Formula  Space group  Case  experiment  Functional  Result
TiNbN₂  C2/m  -1.5% uniaxial strain along [010]  -  vdW-DF-cx  theoretical energy band gap 0.00 eV
Sn₄SSe₂Te  C2/m  -  -  DFT (PBEsol)  Sn-site bond length averaged over the 6 nearest neighbours 2.990 Å
CoFe  Cmmm  at 2 GPa  CoFe (Pm-3m) at ambient pressure: volume = 11.66 Å³/atom (diffraction)  PET-OMat-S (machine-learned potential)  average volume per atom 11.3 Å^3/atom
TiGeO4  Cmmm  -1% biaxial strain in the (100) plane  -  PW91  theoretical energy band gap 1.26 eV